DFT results

Task: estimate the r²SCAN result for the (0 1 1) facet of LiO<sub>4</sub>RhSn (Imma).
Answer: surface energy 1.04 J/m²

Task: estimate the Boltzmann equation in PET-MAD, on a structure that the potential relaxed and DFT didn't result for chalcopyrite magnesium silicon arsenide (I-42d) (temperature: 300).
Answer: mean lattice thermal conductivity at 300 K by the Boltzmann equation in a learned potential 25.43 W/(m K), lattice thermal conductivity in its best direction at 300 K by the Boltzmann equation in a learned potential 25.62 W/(m K), lattice thermal conductivity in its worst direction at 300 K by the Boltzmann equation in a learned potential 25.33 W/(m K), ratio of the best direction's lattice thermal conductivity to the worst's at 300 K by the Boltzmann equation in a learned potential 1.01, mean lattice thermal conductivity with one isotope of each element at 300 K by the Boltzmann equation in a learned potential 25.72 W/(m K) and mean width of the phonons, as a share of their frequency, at 300 K by the Boltzmann equation in a learned potential 0.51 %

Task: estimate the G0W0 from r2SCAN result for Ba<sub>2</sub>Bi<sub>2</sub>CsO<sub>7</sub> (I4mm).
Answer: narrowing of the bands at the Fermi level by G0W0 from r2SCAN -10 %, occupied bandwidth by G0W0 from r2SCAN 6.89 eV and quasiparticle weight Z at the Fermi level by G0W0 from r2SCAN 0.627

Task: estimate the r²SCAN result for ditungsten trinitride (W<sub>2</sub>N<sub>3</sub>) (P6<sub>3</sub>/mmc).
Answer: width of the hyperbolic range of photon energy 0.00 eV, chroma C* 8, lightness L* 64.3, redness a* 4, yellowness b* -7 and least plasma energy over polarisations 1.45 eV

Task: estimate the r2SCAN+rVV10 result for the (3 3 1) facet of zinc-blende indium monobismuthide.
Answer: surface energy 0.52 J/m²

Q: What does HSE give for AuK<sub>5</sub>P<sub>2</sub> (P6<sub>3</sub>/mmc)?
A: The calculated least direct gap is 1.21 eV.

Q: What does G0W0 from r2SCAN give for PPd<sub>5</sub>Zn (P4/mmm)?
A: The lifetime of electrons at 2 eV by G0W0 is 12.8 fs, the inelastic mean free path of electrons at 2 eV by G0W0 is 8.8 nm, the inelastic mean free path of electrons at 5 eV by G0W0 is 2.41 nm, the lifetime of holes at 2 eV by G0W0 is 5.3 fs and the inelastic mean free path of holes at 2 eV by G0W0 is 1.2 nm.

Q: What does r2SCAN+rVV10 give for Nd5AlSe4 (I4/m, no. 87)?
A: The density is 6.49 g/cm³, the energy above competing phases is 1 meV/atom and the states at Fermi level is 0.34 per eV per atom.

Task: estimate the Boltzmann equation in r2SCAN result for O<sub>6</sub>Sn<sub>2</sub>Ti (P-42<sub>1</sub>m).
Answer: share of the lattice thermal conductivity that is tunnelling between modes at 300 K by the Boltzmann equation in r2SCAN 11.13 %, mean width of the phonons, as a share of their frequency, at 300 K by the Boltzmann equation in r2SCAN 3.01 %, mean lattice thermal conductivity at 300 K by the Boltzmann equation in r2SCAN 7.07 W/(m K) and mean lattice thermal conductivity in r2SCAN at 300 K in grains of 20 nm 3.59 W/(m K)

Task: estimate the r²SCAN result for the (2 1 0) facet of GePdZr (Pnma).
Answer: work function 4.29 eV

Q: What does r²SCAN give for Ti5InAl4 (P4/mmm)?
A: The ratio of the second-greatest to the greatest of the three principal plasma energies is 1, the share of sunlight that a flat surface absorbs is 44 %, the transmittance of daylight through a film 200 nm thick is 0.00 %, the plasmonic quality −ε1/ε2 at 555 nm is 0.00, the reflectance at 555 nm is 51 % and the contrast of the reflectance between polarisations at 555 nm is 1 points.

Q: What does r2SCAN+rVV10 give for In3SbS6 (P21/m)?
A: The volume is 24.1 Å³ per atom.

Q: What does r2SCAN+rVV10, from the optical spectrum give for Hf2Pt3 (I4/mmm)?
A: The plasma energy of the free electrons is 4.91 eV.

Q: What does r2SCAN+rVV10 give for the (1 1 1) facet of FeNb<sub>8</sub> (Fmmm)?
A: The surface energy is 2.77 J/m².

Task: estimate the vdW-DF3-opt2 result for 1T-tantalum(IV) telluride (P-3m1).
Answer: energy of formation -0.31 eV per atom

Task: estimate the HSE result for rock-salt nickel monoxide (remark: without scattering by spins).
Answer: lattice thermal conductivity along a at 300 K by the Boltzmann equation in HSE06 39.92 W/(m K), lattice thermal conductivity along b at 300 K by the Boltzmann equation in HSE06 39.92 W/(m K), lattice thermal conductivity along c at 300 K by the Boltzmann equation in HSE06 39.92 W/(m K), mean lattice thermal conductivity with one isotope of each element at 300 K by the Boltzmann equation in HSE06 41.33 W/(m K) and lattice thermal conductivity in its best direction at 300 K by the Boltzmann equation in HSE06 39.92 W/(m K)
As measured, it has a thermal conductivity of 30 W/(m K) (300 K) and a thermal conductivity of 45 W/(m K) (298 K).